DFT results

compound  symmetry  case  theory  remark  result  measured
MgZn3STe3  Amm2  neutral S vacancy, 32-atom cell  HISS  -  calculated maximum gap around the Fermi energy 1.970 eV; calculated electronic gap between occupied and empty levels 1.970 eV  -
ZrS2I2  C2/m  neutral I-on-S antisite defect (I(S)) (site 1 of 2), 30-site supercell  DFT (LDA)  doubtful  calculated maximum gap around the Fermi energy 0.703 eV  -
ilmenite-type ZnTiO3  R-3  -  LC-ωPBE  -  calculated maximum gap around the Fermi energy 10.17 eV; calculated electronic gap between occupied and empty levels 10.17 eV  band gap 3.1 eV
CuAlSTe  I2_12_12_1  -  DFT-PBEsol  -  calculated maximum gap around the Fermi energy 0.712 eV; calculated electronic gap between occupied and empty levels 0.712 eV  -
CuGaSiO4  I2_12_12_1  Si-site Sb (Sb(Si)), 1 of 4 replaced  DFT-r2SCAN  -  calculated maximum gap around the Fermi energy 0.976 eV; calculated electronic gap between occupied and empty levels 0.130 eV  -
ordered Hf0.5Ti0.5S2  -  2D sheet  DFT-HSE06  -  calculated maximum gap around the Fermi energy 1.294 eV; calculated electronic gap between occupied and empty levels 1.294 eV  -
CaTlI3  -  Tl-site Cd (Cd(Tl)) in a sheet, 1 of 6 replaced  DFT (LDA)  -  calculated maximum gap around the Fermi energy 1.538 eV; calculated electronic gap between occupied and empty levels 0.299 eV  -
ordered Cd0.25Zn0.75Te  R3m  Cd-site In (In(Cd)), 1 of 4 replaced  DFT-HSE06  -  calculated maximum gap around the Fermi energy 1.367 eV; calculated electronic gap between occupied and empty levels 0.000 eV  -
CaBi2O6  P42/mnm  neutral H interstitial, 36-atom cell  DFT-HSE06  -  calculated maximum gap around the Fermi energy 0.911 eV; calculated electronic gap between occupied and empty levels 0.000 eV  -
Ge3SSeTe  P1  neutral Te vacancy (V(Te)) (site 2 of 2), 36-site supercell  DFT-HSE06  -  calculated maximum gap around the Fermi energy 0.576 eV; calculated electronic gap between occupied and empty levels 0.576 eV  -
In6Te2Se3S  P3m1  In-site Sn (Sn(In)) (site 6 of 6), 1 of 18 replaced  N12  -  calculated maximum gap around the Fermi energy 0.261 eV; calculated electronic gap between occupied and empty levels 0.000 eV  -
Cs2MgPb  Cmcm  -  DFT-HSE06  -  calculated maximum gap around the Fermi energy 0.352 eV; calculated electronic gap between occupied and empty levels 0.352 eV  -
BaCa2MgSe4  Cmcm  Te substituting for Se (next to 4 Ca), 1 in 16  DFT (LDA)  -  calculated maximum gap around the Fermi energy 1.894 eV; calculated electronic gap between occupied and empty levels 1.894 eV  -
LaZn3N3  P63/mmc  Al substituting for Zn (4-fold site), 1 in 18  WC  -  calculated maximum gap around the Fermi energy 0.609 eV; calculated electronic gap between occupied and empty levels 0.000 eV  -
In2Al5As7  R3m  In-site Pb (Pb(In)) (site 1 of 2), 1 of 6 replaced  DFT-HSE06  doubtful  calculated maximum gap around the Fermi energy 0.639 eV; total magnetic moment per cell 0.998 μ_B; maximum site-projected spin moment 0.141 μ_B  -
Li2CaHfF8  I-4  neutral Hf self-interstitial (Hf(i)), 24-site supercell  r2SCAN+rVV10  -  calculated maximum gap around the Fermi energy 3.961 eV; calculated electronic gap between occupied and empty levels 1.018 eV  -
ordered Cd0.25Zn0.75S0.5Te0.5  Cm  neutral Zn vacancy (V(Zn)) (site 5 of 6), 32-site supercell  DFT-HSE06  -  calculated maximum gap around the Fermi energy 0.972 eV; calculated electronic gap between occupied and empty levels 0.000 eV  -
Mg4Si4SeO11  P1  middle impurity pair  DD-RSH-CAM  doubtful: the cells may differ in a second way, such as a distortion that only some of them made, so their differences needn't come from the stated change  calculated maximum gap around the Fermi energy 5.268 eV  -
LaYO2Te  I4mm  Te-site S (S(Te)), 1 of 5 replaced  HSEsol  -  calculated maximum gap around the Fermi energy 2.640 eV; calculated electronic gap between occupied and empty levels 2.640 eV  -
ordered In0.125Al0.875P0.25As0.75  Pm  Al-site Pb (Pb(Al)) (site 6 of 7), 1 of 14 replaced  DFT-HSE06  -  calculated maximum gap around the Fermi energy 0.696 eV; calculated electronic gap between occupied and empty levels 0.000 eV  -
KHSe3  P-1  neutral Se vacancy (4-fold site), 30-atom cell  DFT-HSE06  -  calculated maximum gap around the Fermi energy 1.842 eV; calculated electronic gap between occupied and empty levels 1.842 eV  -
BaCoSe2O8  R-3  -  r2SCANh  -  calculated maximum gap around the Fermi energy 3.412 eV; calculated electronic gap between occupied and empty levels 3.412 eV; maximum site-projected spin moment 2.707 μ_B  -
K4V2O7  C2/m  O-site Se (Se(O)) (site 1 of 3), 14.3% Se doping  HISS  -  calculated maximum gap around the Fermi energy 4.278 eV; calculated electronic gap between occupied and empty levels 4.278 eV  -
HfSiC2  P-4m2  neutral Li interstitial (Li(i)), 32-site supercell  DFT-HSE06  -  calculated maximum gap around the Fermi energy 0.538 eV; calculated electronic gap between occupied and empty levels 0.000 eV  -
Al2B5N7  R3m  -  DFT-HSE06  -  calculated maximum gap around the Fermi energy 4.251 eV; calculated electronic gap between occupied and empty levels 4.251 eV  -
Hf2Zr2S5Se3  P3m1  -  r2SCAN+D3(BJ)  -  calculated maximum gap around the Fermi energy 0.883 eV; calculated electronic gap between occupied and empty levels 0.883 eV  -
TlBr  P6_3/mmc  -  DFT-HSE06  -  calculated maximum gap around the Fermi energy 2.758 eV; calculated electronic gap between occupied and empty levels 2.758 eV  TlBr (Pm-3m): band gap 2.8 eV
ScZnCrO4  Imma  neutral Zn-on-Cr antisite defect (Zn(Cr)), 28-site supercell  PBE0  doubtful  calculated maximum gap around the Fermi energy 2.144 eV  -
scheelite-type CaWO4  -  W-site Mg (Mg(W)), 1 of 8 replaced  DFT-r2SCAN  doubtful  calculated maximum gap around the Fermi energy 2.466 eV  -
ordered Hf0.6Zr0.4S1.8Se0.2  P3m1  -  r2SCAN+D3(BJ)  -  calculated maximum gap around the Fermi energy 0.763 eV; calculated electronic gap between occupied and empty levels 0.763 eV  -
SrZrO3  C2/m  neutral Sr vacancy (V(Sr)), 40-site supercell  DFT-HSE06  -  calculated maximum gap around the Fermi energy 3.473 eV; calculated electronic gap between occupied and empty levels 0.082 eV; total magnetic moment per cell 2 μ_B; maximum site-projected spin moment 0.546 μ_B  -
CaIrO3-type MgGeO3  -  Ge-site Se (Se(Ge)), 1 of 6 replaced  DFT-HSE06  -  calculated maximum gap around the Fermi energy 3.827 eV; calculated electronic gap between occupied and empty levels 3.827 eV  undoped MgGeO3 (Pbca): optical gap 5.68 eV (polycrystal, 295 K, diffuse reflectance)